Simulation summary

compound	space group	theory	remark	result	measured
Pd3Ni2	P-3m1, trigonal	DFT-r2SCAN	-	maximum on-site magnetic moment 1.04 Bohr magnetons; magnetization 0.49 T; magnitude of the spin polarisation of the Fermi-level density of states 67 %; min(E_non-FM) − EFM 6 meV per magnetic atom	-
BiRuSiO5	C2/c	DFT-r2SCAN	-	maximum on-site magnetic moment 0.49 Bohr magnetons; magnetization 0.00 T; min(E_non-FM) − EFM -108 meV per magnetic atom	-
Ti7Fe17O32	P1, triclinic	r²SCAN+U	-	maximum on-site magnetic moment 3.96 Bohr magnetons; magnetization 1.13 T; min(E_non-FM) − EFM -30 meV per magnetic atom	-
Sn2CoO2F3	C2/m, monoclinic	r²SCAN+U+rVV10	the magnetic order is undecided	maximum on-site magnetic moment 2.68 Bohr magnetons; magnetization 0.00 T; magnitude of the spin polarisation of the Fermi-level density of states 0.00 %; min(E_non-FM) − EFM -4 meV per magnetic atom	-
AuPd2Mn5	P4/mmm, tetragonal	DFT-r2SCAN	-	maximum on-site magnetic moment 4.07 Bohr magnetons; magnetization 0.00 T; magnitude of the spin polarisation of the Fermi-level density of states 0.00 %; min(E_non-FM) − EFM -175 meV per magnetic atom	-
VCr2MnTe6	P-31c, trigonal	DFT-r2SCAN	-	maximum on-site magnetic moment 4.13 Bohr magnetons; magnetization 0.54 T; magnitude of the spin polarisation of the Fermi-level density of states 88 %; min(E_non-FM) − EFM 56 meV per magnetic atom	-
Ca2RuNbO7	Ima2	DFT-r2SCAN	-	maximum on-site magnetic moment 1.58 Bohr magnetons; magnetization 0.00 T; min(E_non-FM) − EFM -29 meV per magnetic atom	-
ReHgCl6	R-3, rhombohedral	r²SCAN+rVV10	-	maximum on-site magnetic moment 1.71 Bohr magnetons; magnetization 0.00 T; min(E_non-FM) − EFM -34 meV per magnetic atom	-
WNi2O5	Cc, monoclinic	r²SCAN+U	-	maximum on-site magnetic moment 1.67 Bohr magnetons; min(E_non-FM) − EFM -1 meV per magnetic atom	-
V2AlF9	P-3m1, trigonal	r²SCAN+U	the magnetic order is undecided	maximum on-site magnetic moment 1.53 Bohr magnetons; magnetization 0.00 T	-
Fe5MnB3	Cmcm, orthorhombic	DFT-r2SCAN	-	maximum on-site magnetic moment 2.84 Bohr magnetons; magnitude of the spin polarisation of the Fermi-level density of states 11 %; min(E_non-FM) − EFM 14 meV per magnetic atom	-
Fe2BiAsO6	Cmc2_1, orthorhombic	r²SCAN+U	-	maximum on-site magnetic moment 3.83 Bohr magnetons; magnetization 0.00 T; min(E_non-FM) − EFM -173 meV per magnetic atom	-
Ir2LaBa4LiO12	R-3m, rhombohedral	DFT-r2SCAN	-	maximum on-site magnetic moment 1.13 Bohr magnetons; magnetization 0.00 T; min(E_non-FM) − EFM -54 meV per magnetic atom	-
Ni3EuSm4C	Pmmn, orthorhombic	DFT-r2SCAN	4f moments left out	maximum on-site magnetic moment 7.30 Bohr magnetons; magnetization 0.00 T; magnitude of the spin polarisation of the Fermi-level density of states 0.00 %; min(E_non-FM) − EFM -12 meV per magnetic atom	-
PdCoGe	P4/nmm, tetragonal	DFT-r2SCAN	-	maximum on-site magnetic moment 1.20 Bohr magnetons; magnetization 0.00 T; magnitude of the spin polarisation of the Fermi-level density of states 0.00 %; min(E_non-FM) − EFM -12 meV per magnetic atom	-
FeGe	I-4m2, tetragonal	DFT-r2SCAN	-	maximum on-site magnetic moment 2.83 Bohr magnetons; magnetization 0.00 T; magnitude of the spin polarisation of the Fermi-level density of states 0.00 %; min(E_non-FM) − EFM -52 meV per magnetic atom	FeGe (cubic B20, P213): saturation moment per atom = 0.5 μB; FeGe (hexagonal, P6/mmm): ordered moment = 1.67 μB (for Fe, 4.2 K)
BeCr2N3	Cmc21	DFT-PBEsol	-	maximum on-site magnetic moment 0.83 Bohr magnetons; magnetization 0.00 T; magnitude of the spin polarisation of the Fermi-level density of states 0.00 %	-
Co2GeO5	Pnma	r²SCAN+U	-	maximum on-site magnetic moment 2.78 Bohr magnetons; magnetization 0.52 T; min(E_non-FM) − EFM 4 meV per magnetic atom	-
Mo3HfO6	C2, monoclinic	DFT-r2SCAN	-	maximum on-site magnetic moment 1.07 Bohr magnetons; magnetization 0.00 T; magnitude of the spin polarisation of the Fermi-level density of states 0.00 %; min(E_non-FM) − EFM -18 meV per magnetic atom	-
NiCrSi2	Pbam, orthorhombic	DFT-r2SCAN	-	maximum on-site magnetic moment 2.74 Bohr magnetons; magnetization 0.00 T; magnitude of the spin polarisation of the Fermi-level density of states 0.00 %; min(E_non-FM) − EFM -31 meV per magnetic atom	-
PdFe6	C2/m, monoclinic	DFT-r2SCAN	-	maximum on-site magnetic moment 2.96 Bohr magnetons; magnetization 2.32 T; magnitude of the spin polarisation of the Fermi-level density of states 41 %; min(E_non-FM) − EFM 126 meV per magnetic atom	-
OsFe4	I4/mmm, tetragonal	DFT-r2SCAN	-	maximum on-site magnetic moment 2.84 Bohr magnetons; magnetization 0.00 T; magnitude of the spin polarisation of the Fermi-level density of states 0.00 %; min(E_non-FM) − EFM -8 meV per magnetic atom	-
Mo2Sc3LuN6	C222, orthorhombic	DFT-r2SCAN	-	maximum on-site magnetic moment 1.13 Bohr magnetons; magnetization 0.00 T	-
Li4NbV2Mo5N12	P321	DFT-r2SCAN	-	maximum on-site magnetic moment 0.61 Bohr magnetons; magnetization 0.06 T; magnitude of the spin polarisation of the Fermi-level density of states 87 %; min(E_non-FM) − EFM 5 meV per magnetic atom	-